DFT results

Within GFN1-xTB (tight binding), Al3P2As [Imm2, orthorhombic] (-1.5% axial strain in the [001] direction) is found to have a volume per atom of 21.3 Å³/atom.

Within DFT-PBE, Ga2AlNAs2 [P3m1, trigonal] ((0001) in-plane biaxial strain of -1.5%) is found to have a volume per atom of 19.0 Å³/atom.

Within DFT-PBE, cubic Ba2BiSbO6 (+1% axial strain in the [111] direction) is found to have a direction-averaged hole mass mh (harmonic mean) of 0.702 m_e, a total energy per atom referenced to zero strain of 0.543 meV/atom and an axial stress under uniaxial loading (tensile positive) of 1.158 GPa.

Measurements on unstrained BaZr0.5Sn0.5O3 (alloy, Pm-3m) find a band gap of 4.2 eV (UV-vis diffuse reflectance at room temperature). Ba2ZrSnO6 [Cmmm, orthorhombic] (at the lattice parameters of Pb2ZrSnO6) was studied in HSE06@PBE, where its computed Eg (direct) equals 5.646 eV.

Within LDA (VWN), Mg3P [Pm-3m, cubic] (remark: doubtful) is found to have a Fermi-surface average of vF of 8.735 10⁵ m/s.

MgZn5O6 [R3, rhombohedral] (at 2 GPa) was studied in DFT-PBE, where its lattice constant a equals 5.656 Å, its length of lattice vector c equals 15.74 Å, its ρ equals 5.108 g/cm³, its nearest-neighbor distance averaged over all atoms equals 1.983 Å, its distance from zinc to the closest atom in its first coordination shell equals 1.987 Å and its d_max from Zn to its first coordination shell equals 2.007 Å.

Hf2ZrNbO8 [Pmm2, orthorhombic] (-1.5% axial strain in the [100] direction) was studied in DFT-PBE, where its d_max from Nb to its first coordination shell equals 2.054 Å and its average Poisson strain equals 0.537 %.

beta-dimagnesium diphosphate ((001) in-plane biaxial strain of +0.8%) was studied in DFT-PBEsol, where its d_max from P to its first coordination shell equals 1.582 Å and its out-of-plane strain normal to (001) equals -0.685 %.

Experimentally, ZrC (Fm-3m) has a volume of 12.98 Å³/atom (298 K, diffraction). zirconium(IV) carbide [R-3m, rhombohedral] was studied in DFT (LDA), where its volume per atom equals 15.9 Å³/atom.

Cs2SnPbI6 [P4/m, tetragonal] was studied in PET-OMat-S (machine-learned potential), where its volume per atom equals 49.7 Å³/atom.

Within r²SCAN+D3(BJ), AgGaSSe [P-6m2] is found to have a formation energy of -0.17 eV per atom.

Within DFT-PBEsol, CdGa5 [P-6m2, hexagonal] is found to have a volume per atom of 18.5 Å³/atom.

TiAl3N4 [Pm-3m, cubic] was studied in DFT-PBE, where its formation energy equals -1.19 eV per atom.

Within DFT-PBEsol, Ni2SSe [R-3m, rhombohedral] is found to have a volume per atom of 13.6 Å³/atom.

Within AM05, PtLiSi [F-43m, cubic] (remark: without LO-TO splitting) is found to have an ω_max(Γ) of 435 cm-1.

Ti3Mo3C2N4 [P-3m1] (+1.2% shear strain between [11-20] and [1-100]) was studied in DFT-PBEsol, where its D(E) averaged from about 0.4 eV below to about 0.4 eV above EF equals 0.457 states/eV per atom, its total energy per atom referenced to zero strain equals 0.762 meV/atom and its shear stress τ equals 1.987 GPa.

Within AM05, layered perovskite LiLaNb2O7 [I-4m2, tetragonal] is found to have a direction-averaged hole mass mh (harmonic mean) of 1.488 m_e.

W2MoReS8 [P-6m2, hexagonal] was studied in PBE+D3(BJ), where its volume per atom equals 17.3 Å³/atom.

Within mBJ, MgScGaO4 [R3m] (+3% biaxial strain in the (0001) plane) is found to have an effective mass of electrons of 0.56 m_e.

Within PET-MAD-S 1.6+D3(BJ) (machine-learned potential), Ru4Ge3Si [R3, rhombohedral] ((0001) in-plane biaxial strain of -0.5%) is found to have a volume per atom of 13.7 Å³/atom.

When PbSnO3 (Fd-3m) is measured, the band gap is 2.8 eV (powder, UV-vis diffuse reflectance). lead metastannate [Amm2, orthorhombic] was studied in DFT-PBEsol, where its computed Eg (direct) equals 2.237 eV.

SrCaCu2O4 [P4/mmm, tetragonal] ((110) in-plane biaxial strain of -3%) was studied in PET-OMat-S (machine-learned potential), where its volume per atom equals 12.2 Å³/atom.

Within DFT (LDA), TiIrSi4 [R-3m, rhombohedral] is found to have a D(E) averaged from about 0.2 eV below to about 0.2 eV above EF of 0.380 states/eV per atom.

Co3PtGeSi3 [R3] was studied in PET-OMat-S (machine-learned potential), where its lowest Γ-point phonon frequency excluding acoustic modes (imaginary reported as negative) equals 90.71 cm-1.